First-principles data

CaMg5Se6 (space group C2/m), +0.8% biaxial strain in the (100) plane; PET-MAD-S 1.6 (machine-learned potential); average volume per atom 22 Å³/atom
orthorhombic TiCrAs₂ (space group Pmc2₁, no. 26); r²SCAN (remark: doubtful); average volume per atom 17 Å³/atom
trigonal Pb₂In₂S₃Po₂ (space group P-3m1, no. 164); DFT-LDA; average volume per atom 27 Å³/atom
rhombohedral Bi₂SbGaS₆ (space group R3m, no. 160); rVV10; average volume per atom 25 Å³/atom
monoclinic ordered In₀.₇₅Al₀.₂₅Sb (space group P2/m, no. 10); GGA-PBEsol; average volume per atom 26 Å³/atom
LaYbH2O4 (space group Pm); r²SCAN+rVV10; average volume per atom 12 Å³/atom
tetragonal Ti₂Ag₃ (space group I4/mmm, no. 139); HSE; average volume per atom 17 Å³/atom
ZnFe2O4 (space group I41/amd); MACE-MPA-0 (machine-learned potential) (remark: doubtful); average volume per atom 11 Å³/atom; vs expt.: ZnFe2O4 (Fd-3m): volume 10.74 Å³/atom (diffraction)
cubic ZrMnCoSn (space group F-43m, no. 216); BEEF-vdW; average volume per atom 16 Å³/atom
orthorhombic Mo₂RuNiSi₂ (space group Ima2, no. 46); r²SCAN; average volume per atom 15 Å³/atom
PbTe (space group Pm-3m), at 4.5 GPa; BEEF-vdW; average volume per atom 30 Å³/atom; vs expt.: PbTe (Fm-3m) at ambient pressure: volume 29.18 Å³/atom (diffraction)
CdI2-type HfSe₂, under uniaxial strain of +1.5% in the [0001] direction; DFT-LDA; average volume per atom 23 Å³/atom
tetragonal Fe₂PtNiN (space group P4/mmm, no. 123), under 15 GPa; rVV10; average volume per atom 11 Å³/atom
Co3Mn2Ru2Ni (space group P-4m2); WC; average volume per atom 11 Å³/atom
monoclinic InSb₃S₃Te₃ (space group Pm, no. 6); rev-vdW-DF2; average volume per atom 29 Å³/atom
tetragonal Mn₃CoPd₂ (space group P4/mmm, no. 123); GGA-PBEsol; average volume per atom 13 Å³/atom
tetragonal Sc₅Rh₄Cu (space group P4/mmm, no. 123); GGA-PBEsol; average volume per atom 16 Å³/atom
ZrTaGaC (space group P3m1); GGA-PBEsol; average volume per atom 15 Å³/atom
Al2Si2O7 (space group Fd-3m); PET-OMat-S (machine-learned potential); average volume per atom 9 Å³/atom
tetragonal Li₂MnSnSe₄ (space group I-4, no. 82), -1.5% (110) biaxial strain; PET-OMat-S (machine-learned potential); average volume per atom 26 Å³/atom
triclinic C₁₈H₁₀F₃NO₆S₄ (space group P-1, no. 2), under 1 GPa; r²SCAN+D3(BJ) (remark: doubtful: the cell isn't fully relaxed); average volume per atom 11 Å³/atom; vs expt.: C18H10F3NO6S4 (P-1) at ambient pressure: volume 11.74 Å³/atom (300 K, diffraction)
tetragonal RuPt₃ (space group P4/nmm, no. 129), under 5 GPa; PET-OMAD-S (machine-learned potential); average volume per atom 14 Å³/atom
monoclinic In₅AlP₄Sb₂ (space group Cm, no. 8); PET-OMAD-S (machine-learned potential); average volume per atom 27 Å³/atom
In2Ga2Al3As7 (space group R3m); r²SCAN; average volume per atom 24 Å³/atom
tetragonal HfRh₄In₂Si (space group P4/mmm, no. 123), -1% (001) biaxial strain; HSE; average volume per atom 15 Å³/atom
tetragonal Ir₃Pd₅ (space group P4/mmm, no. 123); GGA-PBEsol; average volume per atom 14 Å³/atom
monoclinic Cd₄Hg₂SeTe₅ (space group Cm, no. 8), under 2 GPa; GGA-PBEsol; average volume per atom 32 Å³/atom
tetragonal Cu₉AuSn₂ (space group P4/mmm, no. 123); PET-OMat-S (machine-learned potential); average volume per atom 14 Å³/atom
tetragonal SrAgTeBr (space group P4/nmm, no. 129); PBEsol+D3(BJ); average volume per atom 26 Å³/atom
monoclinic ordered GeSe₀.₅Te₀.₅ (space group Cm, no. 8), -1.5% (001) biaxial strain; SevenNet-0 (machine-learned potential); average volume per atom 26 Å³/atom
monoclinic Ti₂SnPtS₈ (space group P2/m, no. 10), -0.5% (001) biaxial strain; rev-vdW-DF2; average volume per atom 20 Å³/atom
L12 Pt3Ge (space group Pm-3m); rVV10; average volume per atom 16 Å³/atom